HSE06 gives HfAlIr2 [Fm-3m] an atomic volume of 15.6 Å³/atom. TASK predicts that cubic CoPdAs [F-43m, No. 216] has a R(589 nm) of 43.63 %, an index of refraction at 589 nm of 2.305, an extinction coefficient k at 589 nm of 2.331, an index of refraction at 193 nm of 1.577 and an extinction coefficient k at 193 nm of 1.419. PET-OMat-S (machine-learned potential) predicts that cubic NbMo4Co [F-43m, No. 216] (remark: not the ground state) has a bulk elastic modulus of 186 GPa. MACE-MPA-0 (machine-learned potential) gives tetragonal Ta2MnFeIr2Al2 [P-4m2, No. 115] a heat of formation of -0.59 eV/atom. BEEF-vdW gives monoclinic Hf2NbTe6 [C2/m, No. 12] a heat of formation of -0.63 eV/atom. PET-OMat-S (machine-learned potential) predicts that V2Cr4C3N3 [P3m1] has an atomic volume of 8.3 Å³/atom. PBEsol predicts that monoclinic GaBAs2 [Cm, No. 8] has a calculated minimum direct band gap of 0.246 eV. HSE06 gives orthorhombic Rb2MgIBr3 [Immm, No. 71] a calculated minimum direct band gap of 4.669 eV. In the lab, Au (Fm-3m) shows a volume of 16.96 Å³/atom (diffraction). r2SCAN predicts that tetragonal gold (Au) [I4/mmm, No. 139] has an atomic volume of 17.8 Å³/atom. SevenNet-l3i5 (machine-learned potential) predicts that cubic TaRhCu4 [F-43m, No. 216] has an atomic volume of 12.8 Å³/atom. r2SCAN gives tetragonal CsRbNbCl4Br2 [I-4m2, No. 119] (+1.5% uniaxial deformation along [001]) an electronic DOS in a window of about ±0.2 eV centered on the Fermi energy of 1.210 states/eV per atom, an energy difference ΔE with respect to the unstrained lattice of 0.192 meV/atom and a tension-positive uniaxial stress of 0.197 GPa. TM gives BiHf5N4 [C2/m] an electronic DOS in a window of about ±0.2 eV centered on the Fermi energy of 0.456 states/eV per atom. MACE-MPA-0 (machine-learned potential) gives orthorhombic Cd2PtO4 [Cmmm, No. 65] a lowest optical phonon frequency at Γ (imaginary shown as negative) of 60.81 cm-1. vdW-DF-cx predicts that NbPt [Pmma] (remark: doubtful: it includes the strain energy of another functional's geometry) has a heat of formation of -0.66 eV/atom. r2SCAN gives trigonal B6P3BiSb2 [P3m1, No. 156] an electronic DOS in a window of about ±0.4 eV centered on the Fermi energy of 0.050 states/eV per atom, a Hill-averaged shear modulus GH of 101.3 GPa, an E_VRH of 238.0 GPa, a stiffness matrix element C11 of 257.1 GPa, a stiffness matrix element C12 of 60.25 GPa and a stiffness matrix element C13 of 37.51 GPa. SevenNet-0 (machine-learned potential) predicts that Mo4Ni [Fmmm] (remark: without LO-TO splitting) has a maximum zone-center phonon frequency (no LO-TO splitting) of 223 cm-1. PBEsol gives Sr2CaLaNi8 [R3m] (at 4 GPa) a calculated energy gap of 0.00 eV. TM predicts that orthorhombic molybdenum diphosphide (MoP2) [Cmc21, No. 36] has an electronic DOS in a window of about ±0.2 eV centered on the Fermi energy of 0.170 states/eV per atom. Experimentally, Mg2GeO4 (spinel, Fd-3m) has an optical gap of 5.1 eV (film, spectroscopic ellipsometry). HSE06 gives tetragonal magnesium orthogermanate (Mg2GeO4) [I-42d, No. 122] (+1.5% (001) biaxial strain) a calculated energy gap of 5.11 eV. PET-MAD-S 1.6 (machine-learned potential) gives hexagonal Y3RuSn3Ge2 [P-62m, No. 189] a bulk elastic modulus of 79 GPa. As measured, CrI3 (R-3) has an ordered moment of 3 μB (for Cr, 4 K, neutron powder diffraction). LDA+SOC gives cubic chromium triiodide (CrI3) [Pm-3m, No. 221] an electronic DOS in a window of about ±0.2 eV centered on the Fermi energy of 1.386 states/eV per atom, a maximum local spin moment of 4.192 Bohr magnetons and a largest single-atom μ_orb (magnitude) of 0.042 Bohr magnetons. r2SCAN predicts that orthorhombic CaCuO2 [Cmmm, No. 65] (+0.5% uniaxial deformation along [001]) has a unit-cell parameter a of 5.390 Å, a lattice parameter b of 11.01 Å, a cell length c of 3.164 Å, a ρ of 4.798 g cm⁻³, a mean distance to the closest neighbouring atom of 2.060 Å and a shortest O–X distance (X in the first shell) of 1.931 Å. mBEEF predicts that orthorhombic ordered Sn0.25Ge0.75S0.25Te0.25Se0.5 [Aem2, No. 39] (remark: doubtful: it includes the strain energy of another functional's geometry) has a relative energy vs. the Pm ordering with 62% heteroatomic pairs of 10.05 meV/atom. vdW-DF2 predicts that cubic Mg2Ta2O7 [Fd-3m, No. 227] has an atomic volume of 12.8 Å³/atom. r2SCAN+rVV10 gives triclinic C18H12Br4 [P-1, No. 2] a hole conductivity effective mass (directional harmonic mean) of 0.517 m0. PBEsol gives rhombohedral Mg2InSbO6 [R3, No. 146] (-1% uniaxial deformation along [0001]) an atomic volume of 11.2 Å³/atom. MACE-MPA-0 (machine-learned potential) gives CuRh2Te4 [Fd-3m] a heat of formation of -0.37 eV/atom. mBJ gives orthorhombic IrAsTe [Pca21, No. 29] (-2.25% uniaxial deformation along [010]) an effective mass of electrons of 0.77 m0. r2SCAN predicts that trigonal V3S2Se4 [P3m1, No. 156] (in the Mo3S2Se4 lattice) has a maximum local spin moment of 1.027 Bohr magnetons. PET-OMAD-S+D3(BJ) (machine-learned potential) predicts that tetragonal ordered Zr0.5Ti0.5O2 [I41md, No. 109] (under an applied pressure of 12 GPa) has an atomic volume of 10.8 Å³/atom. PBEsol+D3(BJ) gives orthorhombic SbGa2NAs2 [Imm2, No. 44] (remark: doubtful: it includes the strain energy of another functional's geometry) a heat of formation of 0.12 eV/atom. GLLB-SC predicts that Sc2In2Al3N7 [Cm] (-2.4% uniaxial strain along [010]) has an effective mass of electrons of 0.91 m0.